First-principles data

Q: What does DFT (PBE) give for NiAs-type CrSb (P6_3/mmc)?
A: The volume is 20.5 Å3/atom.
Experiment gives CrSb (P63/mmc) a volume of 19.88 Å³/atom (diffraction).